Computed values

Task: estimate the DFT (r2SCAN) result for CaHgOS (P63mc) ((0001) in-plane biaxial strain of -1.6%) (remark: without LO-TO splitting).
Answer: highest Γ-point phonon frequency 536 cm^-1

As measured, In0.5Ga0.5N (alloy, wurtzite, P63mc) has a band gap of 1.75 eV (film, 295 K, optical absorption).
Task: estimate the PBE+SOC result for InGaN2 (P3m1) (at 6 GPa).
Answer: computed direct band gap 0.508 eV

Q: What does DFT (PBE) give for C6Cr12Ni9Pr2 (Fm-3m)?
A: The lattice parameter a is 10.80 Å.

Q: What does DFT (PBEsol) give for GeI3Tl (R3m) (-0.8% [0001] uniaxial strain)?
A: The me* is 0.16 m_e.

Task: estimate the DFT (r2SCAN) result for O9Pb3SnTi2 (P4mm) ((001) in-plane biaxial strain of +0.75%).
Answer: computed energy band gap 2.01 eV

Q: What does DFT (PBE) give for GeO4Si (Cmmm) ((001) in-plane biaxial strain of +0.8%)?
A: The maximum first-shell Ge–neighbour separation r_max is 1.977 Å and the εzz (z normal to the (001) plane) is -0.439 %.

Task: estimate the rigid-ion Morse (force field) result for O8SiSn3 (P3m1).
Answer: average volume per atom 25.6 A^3/atom

Task: estimate the DFT (PBE) result for GeHfN8Si4 (Pm) ((001) in-plane biaxial strain of +2.4%).
Answer: hole effective mass mh* harmonically averaged over directions 1.207 m_e

In experiments on unstrained Si3N4 (β, P63/m), a = 7.606, c = 2.909 Å and the density is 3.187 g/cm³ (calculated from lattice constants).
Task: estimate the DFT (PBEsol) result for beta-Si3N4 (P63/m) (-1.6% biaxial strain in the (10-10) plane).
Answer: lattice parameter c 2.864 Å, density 3.245 g/cm3, average nearest-neighbor distance 1.724 Å, d_min(Si–first shell) 1.722 Å, maximum first-shell Si–neighbour separation r_max 1.740 Å and εzz (z normal to the (10-10) plane) 1.189 %

Task: estimate the DFT-LDA result for Hf2WTi2N5 (Imm2).
Answer: average DOS within approximately ±0.2 eV of the Fermi level 0.472 states/eV per atom

When SiO2 (amorphous) is measured, the electron mass is 0.5 m_e (film, tunnelling effective mass, thermally grown thin oxide, Fowler-Nordheim tunnelling).
Q: What does PBE+D3(BJ) give for high quartz (silica) ((11-20) in-plane biaxial strain of -2%)?
A: The me* is 0.54 m_e.

Q: What does HSE06@PBE give for Al2AsSb (F-43m)?
A: The computed direct band gap is 1.113 eV.